NaInAs2O7 (C2/c): calculated and measured properties

Volume: calculated: r²SCAN 13.38 Å³/atom | expt.: 13.10 Å³/atom (293 K, diffraction)